According to MS-B86bl, strontium tin oxide (R-3c, No. 167) has a volume of 13.7 Å³ per atom. As measured, SrSnO3 (Pnma) has a volume of 13.13 Å³/atom (diffraction).
According to r2SCAN+rVV10, GeMoSi (Fmm2, No. 42) has a volume of 14.1 Å³ per atom.